DFT results

hexagonal Cd5ZnO6 (P-6m2, no. 187) was studied in PBE (remark: doubtful), where its density of states within about 0.4 eV of the Fermi level equals 0.044 states/eV per atom.
tetragonal Li2SrTaNbO7 (I4mm, no. 107) (under uniaxial strain of -2% in the [001] direction) was studied in PBEsol, where its energy relative to the unstrained cell equals 1.410 meV/atom and its uniaxial stress, positive in tension equals -1.555 GPa.
monoclinic Zn3P2O8 (C2/c, no. 15) was studied in PBE (remark: doubtful), where its hole mass (harmonic mean over directions) equals 3.404 m_e.
CdZnS2 (P3m1) (+1% biaxial strain in the (0001) plane) was studied in GW (G0W0@PBE), where its calculated smallest direct gap equals 2.287 eV.
SrFe2Bi2 (Pm) was studied in PBE, where its largest spin moment on one atom equals 2.700 μB.
Within GW (G0W0@PBEsol), rutile germania (P42/mnm, no. 136) ((001)-plane biaxial strain: +2.25%) is found to have a calculated band gap of 2.91 eV. When unstrained GeO2 (rutile, P42/mnm) is measured, the band gap is 4.68 eV (10 K, optical absorption).
orthorhombic tridymite (SiO2) (C2221) (+1.2% uniaxial strain along [100]) was studied in MACE-MPA-0 (machine-learned potential), where its volume equals 16.0 Å³/atom. When unstrained SiO2 (C2221) is measured, the volume is 15.08 Å³/atom (diffraction).
Within GFN1-xTB (tight binding), monoclinic PtNi3Si4 (Pm, no. 6) (remark: doubtful: it relaxed to a cell whose proportions differ from the given one's by over 8%) is found to have a volume of 14.5 Å³/atom.
NiO2 (R-3m) was studied in r2SCAN, where its calculated band gap equals 1.32 eV.
monoclinic ordered In0.875Al0.125N (Pm, no. 6) was studied in HSE06, where its calculated smallest direct gap equals 1.023 eV.
tetragonal BiYO2Te (I4mm, no. 107) was studied in LDA, where its hole mass (harmonic mean over directions) equals 0.380 m_e.
trigonal GaGe2BiSe5 (P3m1, no. 156) was studied in rev-vdW-DF2, where its formation energy equals -0.30 eV/atom.